TiTaRuAg intermetallic in No. 216, pressure: 2 GPa by optB86b-vdW -> average volume per atom 16.0 Å³ per atom
TiTaNbRu9 in P4mm by DFT (PBE) -> average volume per atom 14.6 Å³ per atom
TiCo2NiSi2 in Pmc21, -1.5% uniaxial strain along [100] by DFT (PBEsol) -> cell length a 3.464 Å, lattice parameter b 7.624 Å, c-axis lattice parameter 5.184 Å, ρ_calc 6.807 g/cm^3, mean nearest-neighbour distance 2.345 Å, minimum first-shell distance around Ti 2.485 Å
InSbTe2 in No. 140 by PET-MAD-S 1.6 (machine-learned potential) -> formation enthalpy -0.04 eV/atom
Ba3SrSn4O12 in Pmm2 by DFT (PBE) -> calculated bandgap energy 1.29 eV
thortveitite-type indium digermanate, +1% strain applied along the [010] axis by DFT (PBEsol) (remark: without LO-TO splitting) -> highest optical phonon frequency at Γ 979 1/cm
cadmium(II) telluride (CdTe) by HSE06 hybrid DFT -> calculated lowest direct bandgap 1.261 eV; vs expt.: band gap 1.4 eV (p-type electrode)
tetrairon mononitride (Fe4N) in No. 215 by MACE-MPA-0 (machine-learned potential) -> formation enthalpy 0.17 eV/atom; vs expt.: formation enthalpy -11.1 kJ/mol (cubic, 298 K)
ordered Cs0.5Rb0.5 in No. 123, (100) in-plane biaxial strain of +1% by DFT-LDA -> average volume per atom 90.8 Å³ per atom
tantalum niobium oxide TaNbO5 in No. 63 by r2SCAN meta-GGA -> calculated lowest direct bandgap 1.713 eV
yttrium gallium aluminum nitride YGaAl2N4 in No. 8 by AM05 (remark: doubtful: it includes the strain energy of another functional's geometry) -> formation enthalpy -1.16 eV/atom
palladium cobalt silicide PdCo2Si6 in No. 164, (10-10) in-plane biaxial strain of -3% by PET-OMAD-S (machine-learned potential) -> average volume per atom 13.1 Å³ per atom
europium zinc silicide Eu6Zn23Si in No. 225 by PBE+U -> net magnetization 0.00 μB per atom
ordered Zn0.25Mg0.75 in No. 194, lattice fixed to that of ZnPb3 by r2SCAN meta-GGA -> D(E) averaged from about 0.2 eV below to about 0.2 eV above E_F 0.465 states/eV per atom
B1 baria by HSE06@PBE -> calculated lowest direct bandgap 3.516 eV; vs expt.: smallest direct gap 3.98 eV (NaCl type, single crystal, 2 K, direct gap at X point)
GeSiO4 in I-4m2, on the lattice of SnSiO4 by DFT (PBEsol) -> conduction-band effective mass 0.26 m_e
YPtSb in F-43m, +2% biaxial strain in the (001) plane by DFT (PBE) -> lowest zone-centre optic mode frequency (negative when imaginary) 111.4 1/cm
beta-trisilicon tetranitride, (0001) in-plane biaxial strain of -1.2% by MACE-MPA-0 (machine-learned potential) -> average volume per atom 10.4 Å³ per atom; vs expt.: unstrained Si3N4 (P63/m): volume 10.39 Å³/atom (200 K, diffraction)
In2CdGeO6 in No. 187 by DFT (PBEsol) -> average volume per atom 13.0 Å³ per atom
lutetium silver zinc phosphide LuAgZnP2 in No. 156, -1% strain applied along the [0001] axis by HSE06@PBE -> calculated lowest direct bandgap 1.599 eV
In3GaS4, sheet, on the lattice of In3GaSe4 by DFT (PBEsol) (remark: doubtful) -> IP 6.18 eV
ordered Mg0.5Hg0.5S in No. 160, (0001) in-plane biaxial strain of -1.2% by DFT (PBEsol) -> energy difference ΔE with respect to the unstrained lattice 2.130 meV/atom, avg. in-plane stress (+ = tension) -1.187 GPa
cadmium magnesium fluoride Cd2MgF6 in No. 164 by DFT (PBEsol) (remark: without LO-TO splitting) -> highest optical phonon frequency at Γ 442 1/cm
hafnium tungsten oxide HfWO5 in No. 6 by RPBE -> average volume per atom 14.2 Å³ per atom
Cd3SSe2 in No. 8 by PBE+D3(BJ) (remark: doubtful: it includes the strain energy of another functional's geometry) -> energy relative to the Imm2 ordering 1.812 meV/atom
ordered Si0.5Ge0.5 in No. 156, uniaxial ε_[11-20] = +3.6%, ε_⊥ = 0 by GFN1-xTB (tight binding) -> lowest zone-centre optic mode frequency (negative when imaginary) 48.95 1/cm
lead tin titanium oxide Pb2SnTiO6 in No. 123 by RPBE (remark: doubtful) -> hole effective mass m_h* harmonically averaged over directions 1.478 m_e
Mn2CoO3 in Immm by DFT (PBEsol) -> D(E) averaged from about 0.2 eV below to about 0.2 eV above E_F 0.551 states/eV per atom, spin polarization near the Fermi level 6.43 %, maximum spin magnetic moment on a single atom 4.050 μ_B
Ni4Mn3Al intermetallic in No. 229 by MACE-MPA-0 (machine-learned potential) -> K_0 159 GPa
V2AlO4 in Fd-3m by DFT (PBE) -> D(E) averaged from about 0.4 eV below to about 0.4 eV above E_F 0.605 states/eV per atom
neodymium aluminum germanide NdAlGe in No. 109, (001) in-plane biaxial strain of +2.4% by DFT-LDA -> average volume per atom 21.7 Å³ per atom
niobium(III) nitride (NbN) in No. 109 by r2SCAN meta-GGA -> K_0 332 GPa; vs expt.: NbN (hexagonal epsilon-NbN, P63/mmc): bulk modulus 373.3 GPa (ceramic, 300 K, ultrasonic interferometry)